Al2S3 in Imm2 by SOGGA → calculated band gap Eg 1.74 eV [lab value: Al2S3 (α, P61): band gap = 4.1 eV (300 K)]
indium(II) telluride (InTe) in R3m, No. 160, -4.5% biaxial strain in the (0001) plane, other dimensions held by HSE06+D3(BJ) → calculated band gap Eg 0.84 eV [lab value: unstrained InTe (I4/mcm): band gap = 0.22 eV (polycrystal, optical absorption)]
ordered In₀.₇₅Al₀.₂₅P₀.₂₅Sb₀.₇₅ in Amm2, No. 38 by HSE12s → calculated band gap Eg 0.44 eV
AlPd₃ in P6₃/mmc, No. 194 by DFT (LDA) → calculated band gap Eg 0.00 eV
AlGa₂P₃ in I4̄m2, No. 119, +3% biaxial strain in the (001) plane, other dimensions held by DD-r2SCANH → calculated band gap Eg 2.23 eV
AuCa₂Sb in Fm3̄m, No. 225 by hybrid DFT (HSE06) → calculated band gap Eg 0.32 eV
Zr₂Hf in I4/mmm, No. 139 by WC → calculated band gap Eg 0.00 eV [lab value: Zr2Hf (phase not stated): band gap = 0 eV (a metal, no gap)]
zirconium(IV) sulfide (ZrS₂) in R3̄m, No. 166, +3% biaxial strain in the (0001) plane, other dimensions held by vdW-DF2 → calculated band gap Eg 1.00 eV [lab value: unstrained ZrS2 (P-3m1): band gap = 1.82 eV]
GaCd₂NaSe₄ in I4̄, No. 82 by DD-r2SCANH → calculated band gap Eg 2.40 eV
SnZnCu₂S₂Te₂ in Fmm2, No. 42, at 4 GPa by HISS → calculated band gap Eg 0.91 eV
ordered Ga₀.₈Al₀.₂As₀.₆Sb₀.₄ in R3m, No. 160, -2.4% biaxial strain in the (10-10) plane by DFT (r2SCAN) → calculated band gap Eg 0.00 eV
Pb₃SnCa₂Te₆ in C2, No. 5 by hybrid DFT (HSE06) → calculated band gap Eg 1.35 eV
PdTiZr₂Si₄ in Pm, No. 6 by rMS-RPBEl → calculated band gap Eg 0.00 eV
GeBi4Te7 in P-3m1 by DD-r2SCANH → calculated band gap Eg 0.91 eV [lab value: band gap = 0.22 eV (0 K)]
SrSeF₆ in C2/m, No. 12 by SG4 → calculated band gap Eg 4.59 eV
CaCdO2 in Pnma by hybrid DFT (HSE06) → calculated band gap Eg 2.04 eV [lab value: Cd0.5Ca0.5O (alloy, Fm-3m): optical gap = 2.83 eV]